zinc-blende InP (F-43m)
functional: HSE06
calculated E_g^dir: 1.036 eV
lab value: band gap = 1.34 eV (298 K)

NaNO2 (Imm2), -0.8% uniaxial strain along [010]
functional: r2SCAN
calculated E_g^dir: 3.049 eV
lab value: unstrained NaNO2 (Imm2): optical gap = 3.14 eV (single crystal, 298 K, approximate, optical absorption edge)

SnGe2Si3N8 (Pm)
functional: HSE06@PBE
calculated E_g^dir: 3.733 eV

baddeleyite-type TiO2 (P21/c), at 10 GPa
functional: PBEsol
calculated E_g^dir: 2.184 eV
lab value: TiO2 (anatase, I41/amd) at ambient pressure: smallest direct gap = 3.5 eV

Ba2ZrTiO6 (P4/mmm), -0.8% uniaxial strain along [001]
functional: HSE06
calculated E_g^dir: 3.780 eV

Cs5RbI6 (P-3m1)
functional: HSE06@PBE
calculated E_g^dir: 4.903 eV

TaNb2VO10 (Amm2)
functional: PBE
calculated E_g^dir: 1.890 eV

SiGe2N4 (P2_1/m)
functional: HSE06@PBE
calculated E_g^dir: 4.497 eV

brucite-type CdH2O2, +3% uniaxial strain along [11-20]
functional: HSE06@PBE
calculated E_g^dir: 3.691 eV

WMoS2Se2 (P3m1), +0.5% biaxial strain in the (0001) plane
functional: HSE06@PBE
calculated E_g^dir: 2.070 eV
lab value: WMoS2Se2 (alloy, P63/mmc): optical gap = 1.74 eV (nanostructure, UV-Vis absorbance)

SiGeO4 (Cmmm)
functional: GW (G0W0@PBE)
calculated E_g^dir: 5.023 eV

Sr2ZrSnO6 (I4/m), +1.6% uniaxial strain along [001], other dimensions held
functional: LDA
calculated E_g^dir: 3.891 eV

FeSi-type RuSi (P2_13)
functional: PBE0@PBE
remark: doubtful: the step to a band edge, which was taken from another method's bands, may not hold here
calculated E_g^dir: 0.936 eV
lab value: band gap = 0.26 eV (electrical transport)

RbBr (Fm-3m), on the lattice of RbCl
functional: B3LYP
calculated E_g^dir: 6.353 eV
lab value: unstrained RbBr (rocksalt, Fm-3m): band gap = 7.4 eV

W4Se7Te (Cm), +1.2% biaxial strain in the (100) plane
functional: TASK
calculated E_g^dir: 1.341 eV

HfGeSi2O8 (Pmmm), at 10 GPa
functional: HSE06@PBE
calculated E_g^dir: 3.790 eV

cubic SrHfO3 (Pm-3m), at 9 GPa
functional: PBE
calculated E_g^dir: 4.089 eV
lab value: SrHfO3 (Pnma): band gap = 6.1 eV (film, spectroscopic ellipsometry)

tetragonal SrC2 (I4/mmm), +3% uniaxial strain along [001], other dimensions held
functional: r2SCAN
calculated E_g^dir: 2.822 eV

Li8HfO6 (R-3), at 2.5 GPa
functional: HSE06@PBE
calculated E_g^dir: 7.659 eV

Na2TaNbO6 (R3)
functional: HSE06@PBE
calculated E_g^dir: 4.507 eV

InAlN2 (P3m1), +1.5% uniaxial strain along [0001]
functional: GW (G0W0@PBE)
calculated E_g^dir: 1.214 eV
lab value: Al0.5In0.5N (alloy, wurtzite, P63mc): optical gap = 2.56 eV (film, sputtered on sapphire, degenerate n-type 10^20-10^21 cm-3, Burstein-Moss shifted)

NbW2ReS8 (Pmm2), +1.6% uniaxial strain along [001]
functional: LDA
calculated E_g^dir: 1.283 eV

PtSTe (F-43m)
functional: HSE06
calculated E_g^dir: 1.389 eV

SrBeS4 (P21/c)
functional: PBE
calculated E_g^dir: 1.166 eV